DFT results

When unstrained Pr2O3 (hexagonal, P-3m1) is measured, the density is 6.9 g/cm³ (298 K). When unstrained Pr2O3 (trigonal, P-3m1) is measured, a = 3.859, c = 6.008 Å. DFT (PBE) gives hexagonal Pr$_2$O$_3$ (+1% biaxial strain parallel to (10$\bar{1}$0)) a lattice constant c of 6.068 Å, a density of 7.099 g/cm³, a mean distance to the nearest neighbour of 2.366 Å, a shortest distance from Pr to its first shell of neighbours of 2.307 Å, a longest distance from Pr to its first shell of neighbours of 2.696 Å and a strain normal to the (10-10) plane of -1.115 %.
DFT (LDA) predicts that Ba$_2$AgAuBi$_2$ (space group No. 187) (uniaxial strain ε = -1% along [0001]) (remark: doubtful) has a lattice constant c of 8.935 Å.
DFT (PBEsol) gives Sc$_2$TiBiO$_6$ (space group No. 146) (+1.6% biaxial strain parallel to (11$\bar{2}$0)) a lattice constant c of 14.56 Å, a density of 5.878 g/cm³, a mean distance to the nearest neighbour of 2.039 Å, a shortest distance from Bi to its first shell of neighbours of 2.278 Å, a longest distance from Bi to its first shell of neighbours of 2.318 Å and a strain normal to the (11-20) plane of -1.538 %.
Experiment gives unstrained EuPd2Sn2 (P4/nmm) a = 4.624, c = 10.458 Å (single crystal, single-crystal X-ray diffraction). DFT (PBEsol) predicts that EuPd$_2$Sn$_2$ (space group No. 129) (+0.75% biaxial strain parallel to (100)) has a lattice constant c of 10.77 Å, a density of 9.042 g/cm³, a mean distance to the nearest neighbour of 2.791 Å, a shortest distance from Eu to its first shell of neighbours of 3.452 Å, a longest distance from Eu to its first shell of neighbours of 3.583 Å and a strain normal to the (100) plane of -0.941 %.
DFT (PBEsol) predicts that GeSiO$_4$ (space group No. 113) (-1.2% biaxial strain parallel to (100)) has a lattice constant c of 5.529 Å, a density of 5.299 g/cm³, a mean distance to the nearest neighbour of 1.790 Å, a shortest distance from Si to its first shell of neighbours of 1.773 Å, a longest distance from Si to its first shell of neighbours of 1.845 Å and a strain normal to the (100) plane of 1.318 %.
DFT (PBEsol) gives AlHg (space group No. 187) (remark: doubtful) a lattice constant c of 4.493 Å.
In the lab, Ga (Cmce) shows a = 4.521, b = 7.662, c = 4.527 Å (293 K, on the paper's own axes). DFT (PBEsol) gives Ga-I (+1% biaxial strain parallel to (100)) a lattice constant c of 4.521 Å.
DFT (PBEsol) predicts that CdZnCl$_4$ (space group No. 82) (-1% biaxial strain parallel to (100)) has a lattice constant c of 10.43 Å, a density of 3.207 g/cm³, a mean distance to the nearest neighbour of 2.298 Å, a shortest distance from Zn to its first shell of neighbours of 2.263 Å and a longest distance from Zn to its first shell of neighbours of 2.264 Å.
DFT (PBE) gives GaAl2Sb2As (space group P3m1) (+2% biaxial strain in the (10-10) plane) a lattice constant c of 10.69 Å, a density of 4.274 g/cm³, a mean distance to the nearest neighbour of 2.603 Å, a shortest distance from Sb to its first shell of neighbours of 2.664 Å, a longest distance from Sb to its first shell of neighbours of 2.737 Å and a strain normal to the (10-10) plane of -1.182 %.
DFT (PBE) predicts that MgCdSn2O6 (space group R3) (+1.5% biaxial strain in the (11-20) plane) has a lattice constant c of 14.87 Å, a density of 6.091 g/cm³, a mean distance to the nearest neighbour of 2.098 Å, a shortest distance from Mg to its first shell of neighbours of 2.098 Å, a longest distance from Mg to its first shell of neighbours of 2.287 Å and a strain normal to the (11-20) plane of -1.123 %.
DFT (PBE) predicts that BaIn$_4$Si$_3$ (space group No. 123) (uniaxial strain ε = +1.6% along [100]) has a lattice constant c of 9.294 Å, a density of 5.344 g/cm³, a mean distance to the nearest neighbour of 2.869 Å, a shortest distance from Ba to its first shell of neighbours of 3.577 Å, a longest distance from Ba to its first shell of neighbours of 3.819 Å and a mean transverse strain of -0.712 %.
DFT (LDA) predicts that FeCo$_2$Ni (space group No. 123) (uniaxial strain ε = +1% along [100]) has a lattice constant c of 3.422 Å, a density of 9.477 g/cm³, a mean distance to the nearest neighbour of 2.421 Å, a shortest distance from Fe to its first shell of neighbours of 2.421 Å, a longest distance from Fe to its first shell of neighbours of 2.439 Å and a mean transverse strain of -0.386 %.
As measured, unstrained CoGa3 (CoGa3 type, tP16, P42/mnm) has a = 6.26, c = 6.48 Å. DFT (PBE) predicts that CoGa$_3$ (space group No. 136) (uniaxial strain ε = +1% along [100]) has a lattice constant c of 6.462 Å, a density of 6.943 g/cm³, a mean distance to the nearest neighbour of 2.383 Å, a shortest distance from Ga to its first shell of neighbours of 2.377 Å, a longest distance from Ga to its first shell of neighbours of 2.916 Å and a mean transverse strain of -0.268 %.
DFT (PBEsol) gives Nb$_4$VC$_2$N$_3$ (space group No. 187) (uniaxial strain ε = -1.5% along [11$\bar{2}$0]) a lattice constant c of 14.03 Å, a density of 7.819 g/cm³, a mean distance to the nearest neighbour of 2.171 Å, a shortest distance from C to its first shell of neighbours of 2.123 Å, a longest distance from C to its first shell of neighbours of 2.202 Å and a mean transverse strain of 0.360 %.
DFT (PBE) predicts that Ni$_4$AgCuSn$_2$ (space group No. 166) (uniaxial strain ε = +0.8% along [1$\bar{1}$00]) has a lattice constant c of 21.21 Å, a density of 9.420 g/cm³, a mean distance to the nearest neighbour of 2.573 Å, a shortest distance from Cu to its first shell of neighbours of 2.531 Å, a longest distance from Cu to its first shell of neighbours of 2.619 Å and a mean transverse strain of -0.348 %.
As measured, unstrained KNbO3 (perovskite type) has a density of 4.62 g/cm³ (X-ray cell volume). DFT (PBE) gives rhombohedral KNbO$_3$ (space group No. 160) (uniaxial strain ε = +1% along [11$\bar{2}$0]) a lattice constant c of 7.059 Å, a density of 4.445 g/cm³, a mean distance to the nearest neighbour of 2.067 Å, a shortest distance from Nb to its first shell of neighbours of 1.875 Å and a mean transverse strain of -0.326 %.
PBE+D3(BJ) predicts that TiPb$_2$S$_4$Se$_2$ (space group No. 164) (remark: doubtful) has a lattice constant c of 17.24 Å.
Experiment gives RbAu5 (P6/mmm) a = 5.76, c = 4.448 Å (diffraction). DFT (r2SCAN) gives RbAu$_5$ (space group No. 191) (remark: doubtful) a lattice constant c of 4.464 Å.
DFT (LDA) gives KLaTi$_2$O$_6$ (space group No. 123) (uniaxial strain ε = -1.5% along [100]) a lattice constant c of 7.784 Å, a density of 5.386 g/cm³, a mean distance to the nearest neighbour of 2.068 Å, a shortest distance from K to its first shell of neighbours of 2.706 Å, a longest distance from K to its first shell of neighbours of 2.858 Å and a mean transverse strain of 0.365 %.
DFT (PBEsol) gives PbSnTe2 (space group P4/mmm) (-0.75% uniaxial strain along [100]) a lattice constant c of 6.371 Å, a density of 7.487 g/cm³, a mean distance to the nearest neighbour of 3.180 Å, a shortest distance from Sn to its first shell of neighbours of 3.180 Å, a longest distance from Sn to its first shell of neighbours of 3.186 Å and a mean transverse strain of 0.234 %.
DFT (PBEsol) gives GaAl$_2$N$_3$ (space group No. 156) (-0.75% biaxial strain parallel to (10$\bar{1}$0)) a lattice constant c of 7.593 Å, a density of 4.300 g/cm³, a mean distance to the nearest neighbour of 1.892 Å, a shortest distance from N to its first shell of neighbours of 1.878 Å, a longest distance from N to its first shell of neighbours of 1.945 Å and a strain normal to the (10-10) plane of 0.477 %.
Measurements on unstrained InGaSe2 (I4/mcm) find a = 8.051, c = 6.317 Å (X-ray diffraction). DFT (r2SCAN) predicts that TlSe-type InGaSe$_2$ (-4.5% biaxial strain parallel to (100)) has a lattice constant c of 6.046 Å, a density of 5.744 g/cm³, a mean distance to the nearest neighbour of 2.566 Å, a shortest distance from Se to its first shell of neighbours of 2.414 Å, a longest distance from Se to its first shell of neighbours of 2.414 Å and a strain normal to the (100) plane of 4.065 %.
DFT (PBE) predicts that BiIn$_3$O$_6$ (space group No. 146) (-1.2% biaxial strain parallel to (11$\bar{2}$0)) has a lattice constant c of 14.81 Å, a density of 7.729 g/cm³, a mean distance to the nearest neighbour of 2.177 Å, a shortest distance from Bi to its first shell of neighbours of 2.320 Å, a longest distance from Bi to its first shell of neighbours of 2.464 Å and a strain normal to the (11-20) plane of 1.139 %.
DFT (PBEsol) predicts that InGa$_4$Sb$_5$ (space group No. 160) (+1% biaxial strain parallel to (0001)) has a lattice constant c of 53.39 Å, a density of 5.516 g/cm³, a mean distance to the nearest neighbour of 2.666 Å, a shortest distance from Ga to its first shell of neighbours of 2.645 Å, a longest distance from Ga to its first shell of neighbours of 2.688 Å and a strain normal to the (0001) plane of -0.606 %.
DFT (PBE) predicts that Zr$_5$CuPb$_3$ (space group No. 193) (-0.5% biaxial strain parallel to (10$\bar{1}$0)) has a lattice constant c of 5.926 Å, a density of 9.589 g/cm³, a mean distance to the nearest neighbour of 2.857 Å, a shortest distance from Pb to its first shell of neighbours of 2.986 Å, a longest distance from Pb to its first shell of neighbours of 3.709 Å and a strain normal to the (10-10) plane of 0.320 %.
DFT (PBE) predicts that Hf$_2$CrN$_3$ (space group No. 164) (+3% biaxial strain parallel to (0001)) (remark: doubtful) has a lattice constant c of 7.235 Å and a shortest distance from Hf to its first shell of neighbours of 2.235 Å.
Experiment gives unstrained Ni3Pb2Se2 (R-3m) a = 5.617, c = 14.286 Å (diffraction). DFT (PBEsol) predicts that shandite-type Ni$_3$Pb$_2$Se$_2$ (+1.5% biaxial strain parallel to (10$\bar{1}$0)) has a lattice constant c of 14.44 Å, a density of 9.613 g/cm³, a mean distance to the nearest neighbour of 2.440 Å, a shortest distance from Ni to its first shell of neighbours of 2.286 Å, a longest distance from Ni to its first shell of neighbours of 2.290 Å and a strain normal to the (10-10) plane of -1.619 %.
DFT (r2SCAN) gives HfZrO4 (space group P-4m2) (-1.5% biaxial strain in the (100) plane) a lattice constant c of 5.137 Å, a density of 8.401 g/cm³, a mean distance to the nearest neighbour of 2.066 Å, a shortest distance from Zr to its first shell of neighbours of 2.060 Å, a longest distance from Zr to its first shell of neighbours of 2.088 Å and a strain normal to the (100) plane of 1.209 %.
DFT (PBE) gives Pb2F2ClBr (space group P4mm) (-3% uniaxial strain along [100]) a lattice constant c of 7.990 Å, a density of 6.998 g/cm³, a mean distance to the nearest neighbour of 2.741 Å, a shortest distance from Pb to its first shell of neighbours of 2.514 Å, a longest distance from Pb to its first shell of neighbours of 2.612 Å and a mean transverse strain of 1.567 %.
DFT (PBEsol) predicts that WCu (space group No. 129) (-1.6% biaxial strain parallel to (100)) has a lattice constant c of 5.407 Å, a density of 15.00 g/cm³, a mean distance to the nearest neighbour of 2.553 Å, a shortest distance from W to its first shell of neighbours of 2.593 Å, a longest distance from W to its first shell of neighbours of 3.241 Å and a strain normal to the (100) plane of 2.017 %.
PBE+D3(BJ) gives AuVO$_2$ (space group No. 166) (uniaxial strain ε = +1.5% along [0001]) (remark: doubtful) a lattice constant c of 23.67 Å.
DFT (PBEsol) predicts that MgZnTe$_2$ (space group No. 160) (uniaxial strain ε = -1.5% along [11$\bar{2}$0]) has a lattice constant c of 21.91 Å, a density of 4.707 g/cm³, a mean distance to the nearest neighbour of 2.665 Å, a shortest distance from Zn to its first shell of neighbours of 2.630 Å, a longest distance from Zn to its first shell of neighbours of 2.675 Å and a mean transverse strain of 0.455 %.